Simulation summary

Calculations on Ti6AlSiC4 (space group P-6m2) (biaxially strained by +3% in the (0001) plane) with DFT-LDA (remark: doubtful: the average over energy may be far from the value at the Fermi level itself, and can even change the other way) yield a N(E) within ~0.4 eV of EF of 0.327 states/eV per atom.

With DFT (PBEsol), we obtain for Na4CuPdF8 (space group P-1) (biaxially strained by +1.6% in the (100) plane) a maximum site-projected spin moment of 0.696 μ_B, an energy difference ΔE with respect to the unstrained lattice of 1.240 meV atom⁻¹ and an average in-plane stress (tensile positive) of 0.962 GPa.

With PET-OMat-S (machine-learned potential), we obtain for Na3As (space group P6_3/mmc) a mean atomic volume of 25.5 Å³ per atom. In the lab, Na3As (P63/mmc) shows a volume of 25.17 Å³/atom (diffraction).

With PBE+U, we obtain for KNaCrO3 (space group C2/c) a mean atomic volume of 14.3 Å³ per atom.

Calculations on InGa4As3Sb2 (space group Cm) with SevenNet-0 (machine-learned potential) yield a formation energy from the elements of -0.23 eV/atom.

Calculations on SrFePbBi (space group I4/mmm) with DFT (PBEsol) (remark: not the ground state) yield a calculated energy gap of 0.00 eV.

With DFT (PBE), we obtain for MgHg2S2Se (space group P3m1) a mean atomic volume of 26.9 Å³ per atom.

Calculations on LuScTa2O8 (space group P2) (biaxially strained by -0.8% in the (001) plane) with MACE-MPA-0 (machine-learned potential) yield an energy difference ΔE with respect to the unstrained lattice of 1.334 meV atom⁻¹ and an average in-plane stress (tensile positive) of -2.189 GPa.

Calculations on WTe2 (space group R3m) with GW (G0W0 from PBE) yield a calculated energy gap of 1.18 eV. In the lab, WTe2 (1T') shows a band gap of 0.06 eV (monolayer, film, epitaxial, approximate, spin-orbit gap, STS and ARPES).

With optB88-vdW, we obtain for MnFePtCo9 (space group P3m1) a N(E) within ~0.4 eV of EF of 1.338 states/eV per atom, a near-EF spin polarization of -40.61 % and a maximum site-projected spin moment of 2.942 μ_B.

With DFT (PBE), we obtain for simple cubic Bi a mean atomic volume of 35.1 Å³ per atom. Experimentally, Bi (R-3m) has a volume of 34.99 Å³/atom (4 K, diffraction).

With HSE06@PBE, we obtain for WMoS4 (space group P-3m1) a calculated energy gap of 1.39 eV. Measurements on WMoS4 (alloy, P63/mmc) find a band gap of 1.4 eV (photoluminescence at ambient conditions).

With DFT (PBE), we obtain for Cu6TeSe5 (space group P3m1) (biaxially strained by -2% in the (0001) plane) (remark: doubtful: the k-mesh, or the interpolation on it, may be too coarse) a N(E) within ~0.4 eV of EF of 0.357 states/eV per atom.

With DFT (PBEsol), we obtain for Mn3O4 (space group Fdd2) (uniaxial strain ε = -0.8% along [001]) a distance from manganese to the furthest atom in its first coordination sphere of 1.990 Å and a mean transverse normal strain of 0.324 %.

Calculations on Ti2CdSi (space group Pmmm) with DFT (r2SCAN) yield a mean atomic volume of 16.4 Å³ per atom.

With DFT-LDA, we obtain for PbSe (space group Cmcm) a calculated energy gap of 0.63 eV. Experiment gives PbSe (halite, Fm-3m) a band gap of 0.27 eV.

With DFT (PBEsol), we obtain for SrTiO3 (space group P4mm) a mean atomic volume of 11.8 Å³ per atom. As measured, SrTiO3 (Pm-3m) has a volume of 11.85 Å³/atom (diffraction).

With HSE06@PBE, we obtain for MgGeO2 (space group P4/nmm) a calculated energy gap of 2.08 eV.

With DFT-LDA, we obtain for a sheet of TaMoS4 a N(E) within ~0.2 eV of EF of 0.445 states/eV per atom.

With DFT (PBEsol), we obtain for HfZrN2 (space group P4mm) a lattice parameter a of 3.192 Å, a lattice constant c of 13.62 Å, a density of 10.69 g/cm^3, a mean NN distance of 2.247 Å, a minimum first-shell distance around Zr of 2.257 Å and a distance from zirconium to the furthest atom in its first coordination sphere of 2.309 Å.

Calculations on CsV2P2 (space group I4/mmm) with PET-OMat-S (machine-learned potential) yield a mean atomic volume of 23.7 Å³ per atom.

Calculations on Sr2Co4AsSb3 (space group Amm2) with DFT (PBE) yield a lattice parameter a of 6.122 Å, a b lattice parameter of 6.111 Å and a lattice constant c of 11.02 Å.

With DFT (PBEsol), we obtain for Pb5STe4 (space group I4/mmm) (biaxially strained by +2% in the (001) plane) a calculated energy gap of 0.41 eV.

Calculations on AgI (space group Pm-3m) with DFT (PBEsol) (remark: doubtful) yield a N(E) within ~0.2 eV of EF of 0.121 states/eV per atom.

With optB88-vdW, we obtain for BaSrP4O12 (space group P2/m) (shear strain of +1.5% between the [100] and [010] directions) a calculated energy gap of 5.09 eV.

Calculations on BAlSb2 (space group P3m1) with DFT (PBEsol) yield a mean atomic volume of 23.2 Å³ per atom.

Calculations on GaB3As2Sb2 (space group P3m1) (uniaxial strain ε = -0.8% along [0001]) with SevenNet-l3i5 (machine-learned potential) yield a mean atomic volume of 17.9 Å³ per atom.

Calculations on HfGeO4 (space group P-4m2) with revPBE yield a formation energy from the elements of -2.10 eV/atom.

Calculations on Ga2B3N3P2 (space group Cm) (at 5 GPa) with DFT (r2SCAN) yield a conduction-band effective mass of 0.42 m_e.

Calculations on W5Nb (space group Cmmm) with rSCAN yield a calculated energy gap of 0.00 eV.

Calculations on HfTa5N6 (space group P-6m2) with MACE-MPA-0 (machine-learned potential) yield a mean atomic volume of 10.9 Å³ per atom.

With DFT (PBEsol), we obtain for a sheet of ReSSe a formation energy from the elements of -0.20 eV/atom.